Computed values

MgZrTiO₅ (space group Amm2), +3% [100]/[010] shear strain by PBEsol => calculated E_g^dir 3.175 eV
KZnP (space group P6₃/mmc), (0001) plane strained biaxially by +2% by PBE+D4 => E_strain 8.244 meV atom⁻¹, direction-averaged in-plane stress σ_ip (positive for tension) 2.646 GPa
Al4PAs3 (space group Pmm2) by PBEsol => heat of formation -0.46 eV/atom
Ni (space group Fm-3m) by PBE => mean density of states in a window of roughly ±0.2 eV centred on E_F 1.583 states/eV per atom, average electron speed at the Fermi level 2.951 10⁵ m/s, spin polarisation of the electronic states near the Fermi level -78.46 %, maximum local spin moment 0.675 μ_B, arithmetic mean of the Voigt and Reuss shear moduli 94.85 GPa, isotropic Young's modulus in the Voigt–Reuss–Hill (VRH) scheme 244.8 GPa; vs experiment: ordered moment 0.62 μB (for Ni, neutron scattering), shear modulus 80 GPa, Young's modulus 200 GPa (fcc)
Sr2HfNbO6 (space group P4/m) by PBEsol => density 6.844 g cm⁻³, ⟨d_NN⟩ 2.146 Å, cell length a 5.671 Å, c lattice constant 4.094 Å, ⟨d⟩ from the Nb site to its 6 NNs 2.028 Å
NbW₅ (space group Cmmm), at 3 GPa by LDA => calculated energy gap 0.00 eV
NiZnSn2 (space group P-3m1), -1% biaxial strain in the (0001) plane by PBE => Fermi-level density of states 0.416 states/eV per atom, average electron speed at the Fermi level 8.476 10⁵ m/s, E_strain 2.041 meV atom⁻¹, direction-averaged in-plane stress σ_ip (positive for tension) -1.585 GPa
Ga₄TeSe₃ (space group P2/m) by PBE+D3(BJ) (remark: doubtful) => m_e* 0.13 m0
HfSnS2Se2 (space group P3m1) by GW (G₀W₀@PBE) => calculated E_g^dir 1.873 eV
Hf₂CrN₃ (space group P3̄m1) by PET-OMat-S (machine-learned potential) (remark: not the ground state) => heat of formation -1.36 eV/atom
ZrGe₃Si₂N₈ (space group Pm) by HSE06@PBE => calculated E_g^dir 3.505 eV
ZnS (space group P3m1) by PBE => m_e* 0.17 m0; vs experiment: ZnS (phase not stated): electron mass 0.28 m_e (at Γ)
Al₂InGaO₆ (space group P3̄m1) by LDA => hole effective mass (harmonic mean over directions) 1.469 m0
In2BSb3 (space group Imm2) by PBEsol => mean density of states in a window of roughly ±0.2 eV centred on E_F 0.083 states/eV per atom
Co₃Ni₂Si₁₀ (space group C2/m) by PET-OMat-S (machine-learned potential) => lowest optical phonon frequency at Γ (imaginary shown as negative) 112.7 cm⁻¹
In3GaO6 (space group R3) by HSE06 => calculated E_g^dir 3.124 eV
cubic CoSe₂ (space group Pa3̄) by PBEsol => V/N 15.7 A^3/atom; vs experiment: volume 16.76 Å³/atom (diffraction)
Zn2SSe (space group P-4m2), at 3 GPa by PBE => enthalpy relative to the P3m1 phase -4.42 meV atom⁻¹
WGeO₄ (space group Pnna), (010) plane strained biaxially by -1% by PBE (remark: doubtful) => hole effective mass (harmonic mean over directions) 2.964 m0
Ta₂Nb₄C₃ (space group P3̄m1), +1.5% uniaxial deformation along [11̄00] by PBE => V/N 14.2 A^3/atom
PbSrTiZrO₆ (space group F4̄3m), in the BaSrTiZrO₆ lattice by PBEsol (remark: without LO-TO splitting) => highest Γ-point phonon frequency 805 cm⁻¹
AlW (space group Cmmm), in the TiW lattice by r2SCAN => mean density of states in a window of roughly ±0.2 eV centred on E_F 0.463 states/eV per atom, average electron speed at the Fermi level 6.941 10⁵ m/s
Ni2PO5 (space group I41/amd) by PBE+U => V/N 10.8 A^3/atom
Au₂PbP₂ (space group Cmcm), (001) plane strained biaxially by -1.5% by PBEsol => largest Pb–ligand distance in the first coordination shell 3.252 Å, strain component in the direction normal to (001) 0.929 %